First-principles data

hybrid DFT (HSE06) run on HfVPd₃Te₁₀ (space group No. 1) finished: DOS within ~0.4 eV of E_F = 0.322 states/eV per atom, electron spin polarization in an energy window around E_F = 2.87 %, largest local spin magnetic moment μ_spin = 1.701 μ_B
MACE-MPA-0 (machine-learned potential) run on Zn₂As₂O₇ (space group No. 2) finished: V/N = 12.6 A^3/atom; vs measured: Zn2As2O7 (C2/c): volume = 12.13 Å³/atom (240 K, diffraction)
r²SCAN+SOC run on Nb5Cu (space group P4/mmm) finished: DOS within ~0.2 eV of E_F = 0.960 states/eV per atom
PBEsol+U run on SrCoAsO₆ (space group No. 149), neutral native Co interstitial, calculated in a cell of 27 atoms finished: net μ_spin per cell = 11 μ_B, largest local spin magnetic moment μ_spin = 2.749 μ_B
DFT-PBEsol run on CrPd₄ (0 0 1) (space group No. 87), slab thickness = 7.7 Å (remark: not the ground state) finished: DOS within ~0.2 eV of E_F = 1.261 states/eV per atom, electron spin polarization in an energy window around E_F = 53.59 %, largest local spin magnetic moment μ_spin = 3.304 μ_B
MACE-MPA-0 (machine-learned potential) run on Gd₂B₃C₂ (space group No. 65) finished: formation energy = -0.53 eV atom⁻¹
DFT-PBEsol run on Ti3WAl2C2 (space group P3m1), (11-20) surface, 4.5 Å film finished: DOS within ~0.2 eV of E_F = 0.741 states/eV per atom
DFT-PBEsol run on FeCo4Ni4 (space group I4/mmm), (001) surface, 3.5 Å film finished: work function = 4.86 eV
DFT (r2SCAN) run on Cu3Au-type VPt₃, substitutional Hf impurity at the vanadium site, substituted fraction x = 1/8 finished: lattice parameter along the a axis = 3.914 Å, avg. dopant–NN distance (12 neighbors) = 2.795 Å, relative change in mean atomic volume = 1.215 %
DFT-PBEsol run on SnSi3 (space group P3m1), neutral Si vacancy (site 4 of 9), 36-atom cell, Si-rich finished: defect formation energy = 3.11 eV
r²SCAN+rVV10 run on Ca₂FeO₃Br (space group No. 129), two-dimensional (2D) nanosheet, 2-layer (remark: not the ground state) finished: work function = 4.83 eV
DFT (r2SCAN) run on Pt₇Sn₃ (space group No. 12) finished: lattice parameter along the a axis = 15.63 Å, lattice constant b = 3.940 Å, c lattice constant = 5.579 Å, density = 16.89 g/cm^3, average distance from each atom to its closest neighbor = 2.737 Å, β (conventional cell) = 99.87 °
DFT-PBEsol run on Ba₂GeAs₂ (space group No. 14) finished: formation energy = -0.92 eV atom⁻¹
hybrid DFT (HSE06) run on Ti5Ni3 (space group Im-3m) finished: V/N = 13.9 A^3/atom
HSE06+D3(BJ) run on ZrTiSn₂Se₈ (space group No. 156), substitutional Pb impurity at the Sn site (site 2 of 2), substituted fraction x = 1/6 finished: calculated width of the largest electronic gap close to E_F = 0.607 eV, calculated energy of the lowest unoccupied state relative to the highest occupied state = 0.607 eV
r²SCAN+SOC run on Zr₂AgIn (space group No. 139), neutral Zr-on-In antisite, vs. pure elements, 32 atoms/cell finished: defect formation energy = 1.50 eV
DFT (LDA) run on Cu₂CdSiSe₄ (space group No. 39) (remark: doubtful: it includes the strain energy of another functional's geometry) finished: formation energy = -0.26 eV atom⁻¹
r²SCAN+rVV10+SOC run on Pd₃AuSb₈ (space group No. 148), substitutional In impurity at the Sb site (next to 1 Au, 2 Pd and 1 Sb), substituted fraction x = 1/16 finished: DOS within ~0.4 eV of E_F = 0.344 states/eV per atom
DFT (r2SCAN) run on TiMn₂Ga₃ (1 0 0) (space group No. 65), slab thickness = 5.7 Å (remark: doubtful) finished: magnetic moment = 1.02 μB per atom
HISS run on HgZnS2 (space group Cm), (010) surface, 5.9 Å film finished: electron affinity (EA) = 3.86 eV
DFT (r2SCAN) run on Li₂MgTiO₄ (1 0 0) (space group No. 119), slab thickness = 10.1 Å finished: E_vac − E_VBM = 5.88 eV
r²SCAN+rVV10 run on 1T-HfS2 (space group P-3m1), Re substituting for Hf, 1 in 9 finished: energy of substitution = 4.89 eV
DFT (r2SCAN) run on Ba₂AuCu (space group No. 26), substitutional Zn impurity at the Au site, substituted fraction x = 1/8 finished: DOS within ~0.4 eV of E_F = 0.668 states/eV per atom
DFT-PBEsol run on La2NiTiO6 (space group R-3) (remark: not the ground state) finished: V/N = 11.7 A^3/atom